Calculations on SrPb2(PF6)F5 (P1) with LDA yield an E_f of -2.98 eV/atom. With r²SCAN+rVV10, we obtain for CsTaO3 (Pm-3m) an E_f of -2.71 eV/atom. Calculations on NiBi2 (Pbcm) with PBEsol yield an E_f of -0.02 eV/atom. Calculations on K8Ge3V13O40 (P1) with r²SCAN+U yield an E_f of -2.35 eV/atom. With HSE06, we obtain for CaFe2PtO6 (C2/c) an E_f of -1.66 eV/atom. With r²SCAN, we obtain for Sc3Ga2Si (Cmcm) an E_f of -0.76 eV/atom. Calculations on ZrNi3 (R-3m) with PBE yield an E_f of -0.47 eV/atom. With r²SCAN, we obtain for Rb2LiTc2O8 (C2) an E_f of -1.81 eV/atom. Calculations on U3P2S2 (I-4) with r²SCAN yield an E_f of -1.55 eV/atom. With r²SCAN, we obtain for Fe3Co3Si2 (Pn-3m) an E_f of -0.38 eV/atom. Calculations on ZrMnAl2 (P4/mmm) with r²SCAN yield an E_f of -0.37 eV/atom. With r²SCAN, we obtain for B3 AlAs an E_f of -0.63 eV/atom. Experiment gives it a formation enthalpy of -116.3 kJ/mol (298.15 K). With r²SCAN, we obtain for Rb2Li2GeO4 (P-1) an E_f of -1.99 eV/atom. Calculations on In2TeS2 (Cmc21) with r²SCAN+rVV10 yield an E_f of -0.60 eV/atom. Calculations on ThNi4P2 (P42/mnm) with r²SCAN yield an E_f of -0.78 eV/atom. Calculations on ZrTlB (P-6m2) with r²SCAN yield an E_f of -0.54 eV/atom. Calculations on LiAgB2O4 (I-4) with r²SCAN+rVV10 yield an E_f of -2.00 eV/atom. Calculations on Sr4Co3O9 (Imm2) with r²SCAN+U yield an E_f of -2.16 eV/atom. With r²SCAN+rVV10, we obtain for CuMoI4 (Pmc21) an E_f of -0.22 eV/atom. Calculations on Mn9Al (C2221) with r²SCAN yield an E_f of -0.06 eV/atom. With PBE, we obtain for ZrBH (P63/mmc) an E_f of -0.78 eV/atom. With r²SCAN, we obtain for MnP2 (C2/m) an E_f of -0.28 eV/atom. Calculations on LiIn5S4 (F-43m) with PBE yield an E_f of -0.57 eV/atom. Calculations on B9O (C2/m) with r²SCAN yield an E_f of -0.51 eV/atom. Calculations on Ba2SrTi3O9 (P63/mmc) with r²SCAN yield an E_f of -3.40 eV/atom. With PBE, we obtain for Li3Ho2Bi3 (R-3m) an E_f of -0.71 eV/atom. With r²SCAN+rVV10, we obtain for Tl2PtS2 (Immm) an E_f of -0.44 eV/atom. Calculations on KFeCuAs2 (I-4m2) with r²SCAN yield an E_f of -0.34 eV/atom. Calculations on CsNaSn2 (P21/c) with r²SCAN yield an E_f of -0.33 eV/atom. With r²SCAN, we obtain for ReO3 (Pmmm) an E_f of -1.73 eV/atom. Experiment gives ReO3 (cubic, Pm-3m) a formation enthalpy of -1.58 eV/atom (298 K). Calculations on LiThSi (I4/mmm) with r²SCAN yield an E_f of -0.46 eV/atom. With PBE, we obtain for LiClO4 (F-43m) an E_f of -0.55 eV/atom. When LiClO4 (Pnma) is measured, the formation enthalpy is -381 kJ/mol (298.15 K, evaluated thermochemical table).